Calculated properties

## cubic ZrIn6 in Fm-3m, Ag-for-In substitution, 1 in 24
r2SCAN results
a-axis length: 8.853 Å
doped-site bond distance d_avg, averaged over the 10 nearest neighbours: 3.075 Å
ΔV_atom/V_atom: -1.435 %

## rhombohedral H3OBr in R3m, two-dimensional crystal, 1 layer
LDA results
remark: doubtful
ionization energy: 7.9 eV

## HfFeGe in P4/nmm, (001) surface, 12.4 Å film
r2SCAN+rVV10 results
density of states N(E) averaged over approximately E_F ± 0.2 eV: 0.404 states/eV per atom

## TaSe4 in P4/mcc, (110) surface, 8.3 Å film
MACE-MPA-0 (machine-learned potential) results
surface formation energy: 0.0 J m⁻²

## tetragonal EuRhSi3 in I4mm, neutral Si vacancy defect (4-fold site), 25-atom cell
HSE12 results
density of states N(E) averaged over approximately E_F ± 0.4 eV: 0.303 states/eV per atom
spin polarization P close to the Fermi level: 6.23 %
total spin magnetic moment of the cell: 34.76 μ_B
largest atomic spin magnetic moment: 6.896 μ_B

## Y2Ni3ZnGa4 in P-4m2, neutral Zn-on-Ni antisite (4-fold site), 30-atom cell, from the pure elements
HSE06 results
remark: doubtful: it includes the strain energy of another functional's geometry
formation energy: -0.1 eV

## monoclinic silver niobate in P21/c
SG4 results
calculated band-gap energy: 1.7 eV
lab value: AgNbO3 (Pbcm): band gap = 2.8 eV (polycrystal, UV-vis absorption)

## Na4SnSe4 in P-421c, (001) surface, 14.5 Å film
HSE12 results
calculated band-gap energy: 2.9 eV
lab value: bulk Na4SnSe4 (tetragonal): band gap = 2.17 eV (single crystal)

## rhombohedral VMo2C2 in R-3m
PET-OMat-S (machine-learned potential) results
G_VRH: 115.0 GPa
E_VRH: 300.9 GPa
stiffness matrix element C11: 455.1 GPa
stiffness matrix element C12: 146.3 GPa
stiffness matrix element C13: 191.0 GPa
stiffness matrix element C33: 387.7 GPa

## cubic Ta2MoFe in Fm-3m
r2SCAN results
remark: doubtful
average Fermi velocity: 3.921 10⁵ m/s

## LaTa2Ru3 in P4/mmm, (110) surface, 8.9 Å film
r2SCAN+SOC results
E_vac − E_F: 3.7 eV

## monoclinic ordered Cs0.5Rb0.5KPtTe2 in C2
HISS results
calculated band-gap energy: 2.0 eV

## Rh2PtIn in P4/mmm, Zn substituting for In, 1 in 8
HSE06 results
substitution energy: 0.4 eV

## monoclinic Hf6O in C2/m, S-for-O substitution, 1 in 4
r2SCAN results
remark: doubtful
substitution energy: 3.3 eV

## AgCu5P in P4/mmm, Te substituting for P, 1 in 4
r2SCAN results
substitution energy: 1.5 eV

## monoclinic Y4Se3O2 in C2/m, P-for-Se substitution (6-fold site), 1 in 9
PBEsol results
substitution energy: -0.1 eV

## tetragonal MnPd3Al4 in P4/mmm, (110) surface, 10.5 Å film
MACE-MPA-0 (machine-learned potential) results
surface formation energy: 1.2 J m⁻²

## rhombohedral BaPdNiZn in R3m
PBEsol results
K_0: 59 GPa

## Ti2Co3Ge in P63/mmc
SevenNet-0 (machine-learned potential) results
K_0: 193 GPa

## cubic Ca6SnO8 in Fm-3m, Fe-for-Sn substitution, 1 in 4
r2SCAN results
substitution energy: 2.4 eV

## hexagonal GdCuGe in P63/mmc, (11-20) surface, 4.2 Å film
r2SCAN results
conduction band minimum below the vacuum level: 3.8 eV

## monoclinic Cu2CdGeSTe3 in Cm, I-for-Te substitution (site 1 of 2), 1 in 12
r2SCAN results
a-axis length: 8.582 Å
unit-cell edge length b: 8.532 Å
cell parameter along the c axis: 7.141 Å
doped-site bond distance d_avg, averaged over the 4 nearest neighbours: 2.896 Å
ΔV_atom/V_atom: 1.607 %

## ordered Hf0.6Ti0.4Se1.6Te0.4, S-for-Se substitution (site 1 of 8) in a sheet, 1 in 16
HSE12s results
calculated ε(lowest unoccupied) − ε(highest occupied): 0.189 eV

## tetragonal CoNi5 in P4/mmm, (101) surface, 9.5 Å film
PBEsol results
density of states N(E) averaged over approximately E_F ± 0.2 eV: 1.420 states/eV per atom
spin polarization P close to the Fermi level: -78.58 %
largest atomic spin magnetic moment: 1.861 μ_B